DFT results

formula  symmetry  case  theory  remark  result  observed
silver antimony telluride (AgSbTe2)  R-3m  -  LDA  -  density of states within about 0.2 eV of the Fermi level 0.286 states/eV per atom; mean Fermi velocity 7.497 10⁵ m/s  -
wurtzite indium(III) nitride  P6_3mc  under uniaxial strain of +2.4% in the [0001] direction  PBEsol  -  energy relative to the unstrained cell 4.738 meV/atom; uniaxial stress, positive in tension 4.435 GPa  -
MoS3Se3W2  -  two-dimensional crystal, ΔL/L0 = +2.4% along the in-plane direction orthogonal to a shortest lattice vector, other dimensions clamped  PBEsol  doubtful  electron affinity 3.80 eV  -
orthorhombic tridymite (SiO2)  C2221  +2% biaxial strain in the (001) plane, other dimensions held  HSE06  -  theoretical smallest direct gap 7.218 eV  unstrained SiO2 (P42/mnm): optical gap 8.75 eV (single crystal, 290 K, optical absorption threshold)
C2SiTi  R3m  -  PBE  -  hole mass (harmonic mean over directions) 1.421 m_e  -
CsCaBr3  P63/mmc  -  PBEsol  -  density 3.774 g/cm³; mean distance to the nearest neighbour 3.053 Å; lattice constant a 7.709 Å; lattice constant c 7.056 Å; mean distance from the Ca site to its 6 nearest neighbours 2.853 Å  CsCaBr3 (Pm-3m): density 3.72 g/cm³ (Eu2+-doped)
FeMn2Pt3  Pmmm  -  PBEsol  not the ground state; doubtful  density of states within about 0.2 eV of the Fermi level 0.937 states/eV per atom; spin polarisation near the Fermi level -15.53 %; largest spin moment on one atom 3.557 μB  -
In2AlAs3  Pm  -2.4% uniaxial strain along [100]  MACE-MPA-0 (machine-learned potential)  -  energy relative to the unstrained cell 3.225 meV/atom; uniaxial stress, positive in tension -1.557 GPa  -